DFT results

r²SCAN predicts that GdCu [Cmcm] has a largest atomic moment of 7.21 μB, a magnetisation of 0.00 T, a size of the spin polarisation at Fermi level of 0.0 % and a lead of parallel spins over the best other order of -23 meV per magnetic atom.
r2SCAN+rVV10 predicts that Eu2IP [R-3m, rhombohedral] (remark: the magnetic order is undecided) has a largest atomic moment of 6.80 μB, a magnetisation of 1.32 T, a size of the spin polarisation at Fermi level of 99 % and a lead of parallel spins over the best other order of 3 meV per magnetic atom.
r²SCAN predicts that CoGe [Pnma] has a largest atomic moment of 1.02 μB, a magnetisation of 0.00 T and a lead of parallel spins over the best other order of -55 meV per magnetic atom.
r²SCAN predicts that Tb5Ni2In [I4/mcm] (remark: 4f moments left out; the magnetic order is undecided) has a largest atomic moment of 0.02 μB, a magnetisation of 0.02 T, a size of the spin polarisation at Fermi level of 6 % and a lead of parallel spins over the best other order of 2 meV per magnetic atom.
r²SCAN predicts that CoDyMgNi3 [R3m, rhombohedral] (remark: 4f moments left out) has a largest atomic moment of 1.68 μB, a magnetisation of 0.32 T, a size of the spin polarisation at Fermi level of 12 % and a lead of parallel spins over the best other order of 106 meV per magnetic atom.
r²SCAN predicts that CoPRe [Pnma, orthorhombic] has a largest atomic moment of 0.82 μB, a magnetisation of 0.32 T, a size of the spin polarisation at Fermi level of 9 % and a lead of parallel spins over the best other order of 16 meV per magnetic atom.
r²SCAN gives Co2CuPt [P-3m1, trigonal] (remark: the magnetic order is undecided) a largest atomic moment of 2.11 μB, a magnetisation of 1.02 T, a size of the spin polarisation at Fermi level of 67 % and a lead of parallel spins over the best other order of 1 meV per magnetic atom.
r²SCAN predicts that L1₂-ordered AgPd3 (remark: the magnetic order is undecided) has a largest atomic moment of 0.20 μB, a magnetisation of 0.11 T, a size of the spin polarisation at Fermi level of 15 % and a lead of parallel spins over the best other order of 1 meV per magnetic atom.
r2SCAN+rVV10 gives Te3ThY2 [P-6m2, hexagonal] a largest atomic moment of 0.03 μB, a magnetisation of 0.02 T and a size of the spin polarisation at Fermi level of 2 %.
r²SCAN predicts that AlGd2Ni2 [Immm, orthorhombic] has a largest atomic moment of 7.20 μB and a size of the spin polarisation at Fermi level of 17 %.
r²SCAN gives B4CeEuRu6 [Pmmm, orthorhombic] a largest atomic moment of 6.61 μB, a magnetisation of 0.44 T, a size of the spin polarisation at Fermi level of 28 % and a lead of parallel spins over the best other order of 9 meV per magnetic atom.
r²SCAN gives BiCuO6Sr2 [C2/m, monoclinic] a largest atomic moment of 0.89 μB, a magnetisation of 0.00 T, a size of the spin polarisation at Fermi level of 0.0 % and a lead of parallel spins over the best other order of -80 meV per magnetic atom.
In experiments on AlNi3 (Pm-3m), the ordered moment is 0.075 μB (cubic Cu3Au type (L1_2), for Ni, magnetisation) and the saturation moment per atom is 0.0563 μB (magnetization measurement). GGA-PBEsol predicts that L12 AlNi3 has a largest atomic moment of 0.26 μB, a magnetisation of 0.19 T, a size of the spin polarisation at Fermi level of 53 % and a lead of parallel spins over the best other order of 5 meV per magnetic atom.
r²SCAN gives Ge2NpSi [P4/mmm, tetragonal] a largest atomic moment of 3.21 μB, a magnetisation of 0.00 T, a size of the spin polarisation at Fermi level of 0.0 % and a lead of parallel spins over the best other order of -145 meV per magnetic atom.
r²SCAN gives Ba2Rh3Ir [R-3m] a largest atomic moment of 0.38 μB, a magnetisation of 0.10 T, a size of the spin polarisation at Fermi level of 24 % and a lead of parallel spins over the best other order of 5.4 meV per magnetic atom.
r²SCAN gives MnNi4As2 [P-421m] a largest atomic moment of 4.09 μB, a magnetisation of 0.00 T, a size of the spin polarisation at Fermi level of 0.0 % and a lead of parallel spins over the best other order of -12 meV per magnetic atom.
r2SCAN+rVV10 predicts that AsEu2Se [P4/mmm, tetragonal] has a largest atomic moment of 6.63 μB, a magnetisation of 1.38 T, a size of the spin polarisation at Fermi level of 92 % and a lead of parallel spins over the best other order of 5 meV per magnetic atom.
r²SCAN predicts that CsGdO2 [R-3m, rhombohedral] has a largest atomic moment of 6.87 μB, a magnetisation of 0.00 T and a lead of parallel spins over the best other order of -4 meV per magnetic atom.
r2SCAN+rVV10 gives BaCoN [Cmcm] a largest atomic moment of 1.52 μB, a magnetisation of 0.00 T, a size of the spin polarisation at Fermi level of 0.0 % and a lead of parallel spins over the best other order of -5 meV per magnetic atom.
r²SCAN predicts that SbTh [Pm-3m, cubic] has a largest atomic moment of 0.36 μB, a magnetisation of 0.14 T, a size of the spin polarisation at Fermi level of 1 % and a lead of parallel spins over the best other order of 25.9 meV per magnetic atom.
r²SCAN gives SiUZr [P4/nmm, tetragonal] a largest atomic moment of 0.68 μB, a magnetisation of 0.15 T, a size of the spin polarisation at Fermi level of 5 % and a lead of parallel spins over the best other order of 7.9 meV per magnetic atom.
r²SCAN gives Co2GeSiU [I4mm, tetragonal] a largest atomic moment of 2.16 μB, a magnetisation of 0.05 T, a size of the spin polarisation at Fermi level of 13 % and a lead of parallel spins over the best other order of -55 meV per magnetic atom.
r²SCAN predicts that Ir3Ni [Pm-3m, cubic] has a largest atomic moment of 0.94 μB, a magnetisation of 0.51 T, a size of the spin polarisation at Fermi level of 10 % and a lead of parallel spins over the best other order of 27 meV per magnetic atom.
r²SCAN predicts that TbNi4Zn [F-43m] (remark: 4f moments left out) has a largest atomic moment of 0.21 μB, a magnetisation of 0.10 T, a size of the spin polarisation at Fermi level of 22 % and a lead of parallel spins over the best other order of 6 meV per magnetic atom.